Calculated properties

cubic BaF<sub>2</sub>
functional: HSE06
calculated energy band gap: 8.83 eV
observed: band gap = 11.0 eV (cubic fluorite)

K<sub>2</sub>Fe<sub>4</sub>O<sub>7</sub> (space group P-31m)
functional: r²SCAN+U
calculated energy band gap: 2.33 eV
observed: optical gap = 1.44 eV (powder, UV-visible diffuse reflectance)

BaZn(BO3)F (space group P-6)
functional: HSE06
calculated energy band gap: 5.47 eV
observed: optical gap = 5.56 eV (UV cut-off)

K<sub>2</sub>PtTe<sub>2</sub> (space group Immm)
functional: HSE06+D3
calculated energy band gap: 1.44 eV

Mg<sub>2</sub>ZnS<sub>3</sub> (space group Cc)
functional: HSE06
calculated energy band gap: 4.14 eV

Sr3Zr2O7 (space group Ccce)
functional: G0W0 with spin-orbit coupling
calculated energy band gap: 6.08 eV

K<sub>2</sub>Ta<sub>3</sub>Cl<sub>9</sub> (space group C2/m)
functional: HSE06
calculated energy band gap: 1.91 eV

β-AgVO<sub>3</sub> (space group Cm)
functional: HSE06
calculated energy band gap: 2.85 eV

LuAsP4 (space group P21/m)
functional: HSE06
calculated energy band gap: 0.76 eV

ZrVO<sub>4</sub> (space group P2/c)
functional: HSE06
calculated energy band gap: 2.91 eV

HfTiP (space group Pnma)
functional: r2SCAN
calculated energy band gap: 0.00 eV

Fe<sub>5</sub>Ge<sub>2</sub> (space group R-3m)
functional: r²SCAN+rVV10
calculated energy band gap: 0.00 eV